vdW-DF-cx gives LiH (Fm-3m) a calculated band gap E_g of 3.14 eV.
HSE06@PBE predicts that the (010) surface of HfO2 (Pca21) (15.0 Å film) has a calculated band gap E_g of 5.40 eV. Measurements on bulk HfO2 (amorphous) find a band gap of 5.7 eV (electron energy loss spectroscopy).
PBE predicts that Ge2STe (010) (Cm, No. 8) (6.0 Å film) has a calculated band gap E_g of 0.82 eV.
rev-vdW-DF2 predicts that ZnK4As2 (R-3m, No. 166) has a calculated band gap E_g of 0.64 eV.
LDA predicts that a sheet of MnBi2Se2Te2 (R3m) (1 layer) has a calculated band gap E_g of 0.64 eV.
PBE+D3(BJ) predicts that a sheet of Sb2Se2Te (R3m) (2 layers) has a calculated band gap E_g of 0.36 eV.
PBEsol predicts that WVCN (11-20) (R3m, No. 160) (4.6 Å film) has a calculated band gap E_g of 0.00 eV.
PBE+D3(BJ) predicts that Ga2TeSe (P3m1, No. 156) has a calculated band gap E_g of 0.32 eV. Experiment gives GaTe0.5Se0.5 (alloy, monoclinic, C2/m) a band gap of 1.8 eV (nanostructure, photoluminescence).